With PET-OMAD-S+D3(BJ) (machine-learned potential), we obtain for a B₂InN₄Y(010) slab (space group Cm, #8) (5.8 Å thick layer) a surface energy σ of 0.96 J/m^2. Calculations on a Ga atom occupying a Si lattice site (GaSi) (site 1 of 3) in C₂SiZr (space group P3m1, #156) (16.7% Ga-doped) with DFT (PBEsol) (remark: doubtful) yield a total spin magnetic moment of the cell of 0.094 Bohr magnetons and a maximum spin magnetic moment on a single atom of 0.036 Bohr magnetons. Calculations on a nanosheet of MoSe₆Te₂W₃ with DFT (PBEsol) (remark: doubtful) yield an E_vac − E_CBM of 3.47 eV. Calculations on an Al₃As₂P(112̄0) slab (space group P3m1, #156) (4.0 Å thick layer) with HSE03 yield a calculated VBM–CBM gap of 2.54 eV. Calculations on cubic CsHgCl3 (space group Pm-3m) with PET-OMat-S (machine-learned potential) yield a longitudinal wave velocity of the polycrystalline aggregate of 2.989 km/s, an aggregate shear-wave velocity V_S of 1.519 km/s and a Θ_D (elastic) of 160.5 K. Calculations on an ordered Ta₀.₅Nb₀.₅P(010) slab (space group Pc, #7) (4.7 Å thick layer) with DFT (PBEsol) yield a mean nearest-neighbour distance of 2.482 angstrom, a film thickness measured between the outermost atomic centers of 3.801 angstrom and a min. internuclear distance of 2.443 angstrom. Calculations on InGaTeS (space group R3m) with PBEsol+D3(BJ) yield a calculated VBM–CBM gap of 0.31 eV. Calculations on MoO₁₀Sn₂W (space group Pm, #6) with r2SCAN+SOC yield an electron effective mass of 1.50 m_0. Calculations on the (110) surface of inverse Heusler Mn2CoAl (space group F-43m) (6.0 Å film) with SCAN yield a maximum spin magnetic moment on a single atom of 3.808 Bohr magnetons. With HSE06+D3(BJ), we obtain for normal spinel Al₂MgO₄ a calculated VBM–CBM gap of 7.42 eV. Calculations on a neutral missing Ba atom (VBa) in Ba₂CuO₃ (space group Immm, #71) (cell size N_atoms = 30) with DFT (PBEsol) yield an avg. 1NN radial relaxation around the defect (+ outward, − inward) of 0.191 angstrom and a maximum atomic displacement in the host lattice of 0.229 angstrom. With r2SCAN meta-GGA, we obtain for O₄SiTi (space group I4₁md, #109) a ΔE_f of -3.05 eV/atom. Calculations on a NRuW(100) slab (space group P4/nmm, #129) (5.6 Å thick layer) with DFT (PBEsol) yield a work function of 5.03 eV. Calculations on a HNa(001) slab (space group Fm3̄m, #225) (12.0 Å thick layer) with DFT (PBEsol) yield a surface energy σ of 0.23 J/m^2. Calculations on an AlCoCuTi(110) slab (space group Pmm2, #25) (6.5 Å thick layer) with DFT-LDA yield a work function of 4.63 eV. Calculations on a Ga atom occupying a Cr lattice site (GaCr) in rutile-type CrO₂ (1-in-8 replacement) with SCAN yield a near-Fermi-level density of states (DOS, window half-width ≈ 0.4 eV) of 0.270 states/eV per atom, a spin polarization near the Fermi level of 99.84 %, a total spin magnetic moment of the cell of 13 Bohr magnetons and a maximum spin magnetic moment on a single atom of 2.235 Bohr magnetons. Calculations on Al₃Ir (space group Pm3̄m, #221) with MACE-MPA-0 (machine-learned potential) yield a V/N of 14.4 Å3/atom. Calculations on a zinc-blende SZn(110) slab (13.3 Å thick layer) with PET-OMAD-S (machine-learned potential) yield a surface energy σ of 0.51 J/m^2. With DFT (PBEsol), we obtain for a (010) surface slab of CoFe (approximately 12 Å thick, {110} in cubic notation, with molybdenum replacing the outermost iron) a near-Fermi-level density of states (DOS, window half-width ≈ 0.2 eV) of 1.247 states/eV per atom, a spin polarization near the Fermi level of -41.26 % and a maximum spin magnetic moment on a single atom of 2.556 Bohr magnetons. With DFT (PBEsol), we obtain for the (100) surface of Ti2IrNiGe2 (space group Pmn21) (7.7 Å film) a near-Fermi-level density of states (DOS, window half-width ≈ 0.2 eV) of 0.850 states/eV per atom. With r2SCAN meta-GGA, we obtain for ordered Na₀.₂₅Li₀.₇₅H (space group Pm3̄m, #221) a mean clamped-ion dielectric constant of 3.445. With DFT (PBEsol), we obtain for an AlLiO₂(001) slab (space group P4₁2₁2, #92) (7.8 Å thick layer) a surface energy σ of 1.69 J/m^2. With DFT (PBE), we obtain for AgPS₃ (space group C2/m, #12) a ΔE_f of -0.17 eV/atom. With DFT (PBE), we obtain for an ordered Hf₀.₅Zr₀.₅N(010) slab (space group C2/m, #12) (6.4 Å thick layer) a calculated VBM–CBM gap of 0.00 eV. Calculations on cubic perovskite AlO₃Y with TPSS yield a calculated VBM–CBM gap of 2.90 eV. With DFT (PBEsol), we obtain for BeCdSSe (space group R3m, #160) a lattice parameter along the a axis of 3.858 angstrom, a c-axis lattice parameter of 19.25 angstrom, a density of 4.668 g/cc, a mean nearest-neighbour distance of 2.228 angstrom and a min. internuclear distance of 2.052 angstrom. Calculations on a HfN₂W(112̄0) slab (space group P6̄m2, #187) (5.8 Å thick layer) with r2SCAN meta-GGA yield a near-Fermi-level density of states (DOS, window half-width ≈ 0.2 eV) of 0.612 states/eV per atom. With DFT (PBEsol), we obtain for CoGaMn₂N (space group P4/mmm, #123) a magnetic moment per atom of 0.53 μ_B/atom. Calculations on a nanosheet of alpha-GeS (layer number N = 1) with DFT (PBE) yield a calculated lowest direct bandgap of 1.776 eV. When bulk GeS (Pnma) is measured, the smallest direct gap is 1.6 eV (single crystal, room-temperature absorption). Calculations on a nanosheet of Se₂Sn with DFT (PBE) yield an ionization potential of 6.05 eV. Calculations on a hexagonal CrSi₂(0001) slab (6.3 Å thick layer) with LAK yield a work function of 4.17 eV. Measurements on CrSi2 (P6222) find a work function of 3.78 eV. Calculations on a nanosheet of ClINi (space group R3m, #160) (layer number N = 1) with HSE03 (remark: doubtful) yield an E_vac − E_CBM of 3.75 eV.